First-principles data

Calculations on BiRuO3 (R3c) with DFT-PBE yield a volume of 12.3 Å^3/atom.
With MACE-MPA-0 (machine-learned potential), we obtain for ordered Sn0.75Si0.25O2 (Immm) (ordered Imm2 structure) a volume of 11.4 Å^3/atom.
Calculations on hexagonal close-packed Ir (under biaxial strain of +1.5% in the (11-20) plane) with GFN1-xTB (tight binding) yield an energy relative to the unstrained structure of 8.356 meV atom⁻¹ and an average of the two in-plane principal stresses (tension taken as positive) of 5.296 GPa.
Calculations on andalusite (Al2SiO5) (under biaxial strain of -1.5% in the (001) plane) with DFT-PBE yield a theoretical band-gap energy of 4.87 eV. Experiment gives unstrained Al2SiO5 (andalusite, Pnnm) a band gap of 9.2 eV (300 K, normal-incidence specular reflectance).
With GFN1-xTB (tight binding), we obtain for Al2PAs (R3m) a Voigt–Reuss–Hill shear modulus of 33.57 GPa, a modulus of elasticity (Hill average) of 86.62 GPa, a c11 of 121.9 GPa, a c12 of 47.33 GPa, a c13 of 38.14 GPa and a c33 of 127.6 GPa.
With DFT-PBEsol, we obtain for ordered CrSe0.5Te0.5 (Pmn21) (under uniaxial strain of +2.4% in the [100] direction) a theoretical band-gap energy of 0.00 eV.
With DFT-PBEsol, we obtain for ordered Ga0.5Al1.5BP3 (P31m) a hole effective mass (harmonic mean over directions) of 0.400 m_0.
With DFT-PBE, we obtain for ordered W0.75Mo0.25O3 (P4) (under biaxial strain of +0.75% in the (001) plane) a lowest zone-center optical phonon frequency (negative if imaginary) of -287.2 cm^-1.
Calculations on AlNbAs2Br2 (P2/m) with r2SCAN+rVV10 yield a theoretical band-gap energy of 0.00 eV.
With vdW-DF-cx, we obtain for K2ReF4Cl2 (P4/mmm) (at 3 GPa) a spin polarisation near the Fermi level of -9.77 % and a maximum local spin moment of 2.337 μ_B.
Calculations on rutile GeO2 (P42/mnm) with rigid-ion Morse (force field) yield a bulk modulus B of 281 GPa. Experimentally, it has a bulk modulus of 258 GPa (rutile, K' fixed at 7).
Calculations on FeCoNi (Imm2) (under uniaxial strain of -2% in the [100] direction) with DFT-PBEsol yield a magnetic moment per atom of 1.56 μB per atom. In the lab, unstrained Fe0.333Co0.333Ni0.333 (alloy, Fm-3m) shows a saturation moment per atom of 1.702 μB (5 K, SQUID magnetometry).
With DFT-PBEsol, we obtain for In2NbSbO8 (Cm) a lowest zone-center optical phonon frequency (negative if imaginary) of 52.71 cm^-1, a one-third of the trace of the high-frequency dielectric tensor of 4.443 and a long-wavelength refractive index n_∞ averaged over polarisation directions of 2.108.
Calculations on PbCrSi (C2) with DFT-PBEsol yield an electronic DOS in a window of about ±0.2 eV centered on the Fermi energy of 0.753 states/eV per atom, a spin polarisation near the Fermi level of 13.89 % and a maximum local spin moment of 2.127 μ_B.
With PET-OMat-S (machine-learned potential), we obtain for GeSi3 (R3m) (-2.4% uniaxial strain along [0001]) an energy relative to the unstrained structure of 6.240 meV atom⁻¹ and a uniaxial tensile stress (negative in compression) of -3.936 GPa.
With rVV10, we obtain for NbSiC2 (P63mc) an electronic DOS in a window of about ±0.2 eV centered on the Fermi energy of 0.432 states/eV per atom.